Simulation summary

According to Stillinger-Weber (force field), Cd₅S₄Se (R3m, #160) ((101̄0) in-plane biaxial strain of +0.8%) has a volume per atom of 26 Å³/atom.

According to DFT-PBE, PbSnCdTe3 (I4mm) has an electronic density of states near the Fermi level (within about 0.2 eV) of 0.158 states/eV per atom.

At the GFN1-xTB (tight binding) level, cubic GaN (+1.6% axial strain in the [001] direction) shows a volume per atom of 13 Å³/atom. Measurements on unstrained GaN (P63mc) find a volume of 11.52 Å³/atom (diffraction).

At the PBE+rVV10L level, 1T-RhTe2 (P-3m1) (+2.4% biaxial strain in the (0001) plane) shows an electronic density of states near the Fermi level (within about 0.2 eV) of 0.575 states/eV per atom, an average electron speed at the Fermi level of 6.106 10⁵ m/s, a strain energy of 10.08 meV atom⁻¹ and a half-trace of the in-plane stress tensor (compression negative) of 2.656 GPa.